{"compound": "monoclinic Ga3Ru2Y2", "space_group": "C2/m", "method": "SevenNet-l3i5 (machine-learned potential)", "formation energy from the elements [eV atom⁻¹]": -0.60}
{"compound": "tetragonal Fe2NiPtSn4V4", "space_group": "I-4", "method": "MACE-MPA-0 (machine-learned potential)", "bulk modulus [GPa]": 130}
{"compound": "orthorhombic Pt3V2", "space_group": "Immm", "system": "+3% (100) biaxial strain, out-of-plane dimension fixed", "method": "r2SCAN meta-GGA", "electronic density of states near the Fermi level (within about 0.2 eV) [states/eV per atom]": 0.821, "strain energy E_s [meV/atom]": 45.86, "half-trace of the in-plane stress tensor (compression negative) [GPa]": 15.85}
{"compound": "Ba4Ta2O9", "space_group": "P63/m", "system": "at 12 GPa", "experimental value": "Ba4Ta2O9 (P63/m) at ambient pressure: volume 17.83 Å³/atom (diffraction)", "method": "MACE-MPA-0+D3(BJ) (machine-learned potential)", "average volume per atom [Å^3/atom]": 16.0}
{"compound": "Fe6GaIn", "space_group": "P4/mmm", "method": "r2SCAN meta-GGA", "calculated E_g [eV]": 0.00}
{"compound": "beta-PbO", "space_group": "Pbcm", "system": "-0.8% uniaxial strain along [001]", "method": "DFT-LDA", "CBM effective mass [m0]": 0.38}
{"compound": "orthorhombic Co3Eu2RuSi4", "space_group": "C222", "method": "PET-OMat-S (machine-learned potential)", "average volume per atom [Å^3/atom]": 16.1}
{"compound": "RaSrSTe", "space_group": "P2/m", "system": "Pm order with 67% unlike pairs", "method": "DD-PBE0", "calculated E_g [eV]": 2.83}